Calculated properties

HSE06 run on Na2Mn(SO4)2 in C2/c finished: largest absolute integrated magnetization in any Mn atomic sphere = 4.29 μ_B
HSE06 run on Cs2KMgF6 in Fm-3m finished: largest absolute integrated magnetization in any F atomic sphere = 0.17 μ_B
HSE06 run on Cu2Mn3V(PO4)6 in P1 finished: largest absolute integrated magnetization in any Mn atomic sphere = 3.28 μ_B, largest absolute integrated magnetization in any Cu atomic sphere = 0.81 μ_B, largest absolute integrated magnetization in any V atomic sphere = 0.78 μ_B
HSE06 run on Sr2CuO2(CO3) in I-42m finished: largest absolute integrated magnetization in any Cu atomic sphere = 0.68 μ_B
HSE06 run on FeBr3 in R-3 finished: largest absolute integrated magnetization in any Fe atomic sphere = 4.06 μ_B, largest absolute integrated magnetization in any Br atomic sphere = 0.21 μ_B [lab value: ordered moment 4.9 μB (single crystal, for Fe, 4.8 K, single-crystal neutron diffraction)]
HSE06 run on Ni2(SeO3)(SeO4) in Cm finished: largest absolute integrated magnetization in any Ni atomic sphere = 1.71 μ_B
HSE06 run on MgMn3TiO8 in C2/m finished: largest absolute integrated magnetization in any Mn atomic sphere = 4.28 μ_B
HSE06 run on TlCaVCl6 in P312 finished: largest absolute integrated magnetization in any V atomic sphere = 1.76 μ_B
HSE06 run on Ag3ZrCl8 in C222 finished: largest absolute integrated magnetization in any Ag atomic sphere = 0.15 μ_B, largest absolute integrated magnetization in any Cl atomic sphere = 0.14 μ_B
HSE06 run on HfTiRu2H6 in Amm2 finished: largest absolute integrated magnetization in any Ti atomic sphere = 0.27 μ_B
HSE06 run on Pa2PI2 in P-3m1 finished: largest absolute integrated magnetization in any Pa atomic sphere = 0.89 μ_B
HSE06 run on Ra2MnB6O12 in R-3 finished: largest absolute integrated magnetization in any Mn atomic sphere = 4.34 μ_B
HSE06 run on K2CeAlSi4O12 in C2/c finished: largest absolute integrated magnetization in any Ce atomic sphere = 0.94 μ_B
HSE06 run on NiRe2O8·4H2O in P-1 finished: largest absolute integrated magnetization in any Ni atomic sphere = 1.74 μ_B
HSE06 run on Co2ClF3 in C2/m finished: largest absolute integrated magnetization in any Co atomic sphere = 2.64 μ_B
HSE06 run on FrMn4O8 in C2/m finished: largest absolute integrated magnetization in any Mn atomic sphere = 3.30 μ_B